Calculated properties

crystal  space group  lab value  theory  result
rock-salt hafnium nitride  -  density = 13.6 g/cm³ (NaCl type), a = 4.5 Å (NaCl type)  r²SCAN  density 13.93 g/cm³; mean distance to the nearest neighbour 2.256 Å; lattice constant a 4.511 Å; mean distance from the Hf site to its 6 nearest neighbours 2.256 Å
In₂Sb₂S₃Te₃  No. 8  -  GGA-PBEsol  density 5.769 g/cm³; mean distance to the nearest neighbour 2.677 Å; lattice constant a 19.04 Å; lattice constant b 4.111 Å; lattice constant c 7.023 Å; β of the conventional cell 94.46 °
titanium difluoride (TiF₂)  No. 225  a = 5.155 Å (diffraction); TiF2 (phase not stated): density = 3.79 g/cm³ (powder, 298 K)  GGA-PBEsol  density 4.306 g/cm³; mean distance to the nearest neighbour 2.207 Å; lattice constant a 5.098 Å; mean distance from the F site to its 10 nearest neighbours 2.412 Å
cadmium germanium arsenide (CdGeAs₂)  No. 31  CdGeAs2 (I-42d): density = 5.6 g/cm³ (crystalline state)  GGA-PBE  density 5.211 g/cm³; mean distance to the nearest neighbour 2.487 Å
MoPtSe4  P-6m2  -  PBE+D3(BJ)  density 8.394 g/cm³; mean distance to the nearest neighbour 2.545 Å; lattice constant a 3.352 Å; lattice constant c 12.34 Å; mean distance from the Pt site to its 6 nearest neighbours 2.548 Å
In₄PAs₂Sb  No. 156  -  GGA-PBEsol  density 5.446 g/cm³; mean distance to the nearest neighbour 2.628 Å; lattice constant a 4.337 Å; lattice constant c 14.26 Å; mean distance from the In site to its 4 nearest neighbours 2.665 Å
ordered Sn₀.₂₅Ge₁.₇₅C  No. 8  -  GGA-PBEsol  density 5.855 g/cm³; mean distance to the nearest neighbour 1.952 Å; lattice constant a 13.39 Å; lattice constant b 3.467 Å; lattice constant c 8.581 Å; β of the conventional cell 106.0 °
B2 YAu  Pm-3m  a = 3.559 Å (diffraction)  GGA-PBEsol  density 10.61 g/cm³; mean distance to the nearest neighbour 3.074 Å; lattice constant a 3.550 Å; mean distance from the Au site to its 8 nearest neighbours 3.074 Å
Hg6ZnS7  I-4m2  -  LDA  density 7.423 g/cm³; mean distance to the nearest neighbour 2.482 Å; lattice constant a 4.053 Å; lattice constant c 40.66 Å; mean distance from the Hg site to its 4 nearest neighbours 2.521 Å
Mg2Hg4S3Te3  P3m1  -  GGA-PBEsol  density 6.364 g/cm³; mean distance to the nearest neighbour 2.627 Å; lattice constant a 4.340 Å; lattice constant c 21.27 Å; mean distance from the Mg site to its 4 nearest neighbours 2.583 Å
mercury lead selenide HgPbSe₂  No. 156  -  GGA-PBE  density 6.636 g/cm³; mean distance to the nearest neighbour 2.778 Å; lattice constant a 4.445 Å; lattice constant c 8.272 Å; mean distance from the Pb site to its 4 nearest neighbours 2.998 Å
KNbSe3  R3m  -  GGA-PBE  density 4.377 g/cm³; mean distance to the nearest neighbour 2.648 Å; lattice constant a 7.259 Å; lattice constant c 9.202 Å; mean distance from the Se site to its first shell of neighbours 2.402 Å
LiAuClI  Pmm2  -  PBE+D3(BJ)  density 5.785 g/cm³; mean distance to the nearest neighbour 2.516 Å; lattice constant a 4.326 Å; lattice constant b 4.647 Å; lattice constant c 5.230 Å; mean distance from the Li site to its 8 nearest neighbours 3.211 Å
TaW4  Fmmm  -  GGA-PBEsol  density 18.97 g/cm³; mean distance to the nearest neighbour 2.728 Å; lattice constant a 3.174 Å; lattice constant b 4.500 Å; lattice constant c 22.46 Å; mean distance from the Ta site to its 8 nearest neighbours 2.772 Å
ordered GeS₁.₅Se₀.₅  No. 156  -  PBE+D3(BJ)  density 4.413 g/cm³; mean distance to the nearest neighbour 2.447 Å; lattice constant a 3.458 Å; lattice constant c 11.64 Å; mean distance from the Ge site to its 6 nearest neighbours 2.455 Å
SiGa  F-43m  -  GGA-PBEsol  density 3.733 g/cm³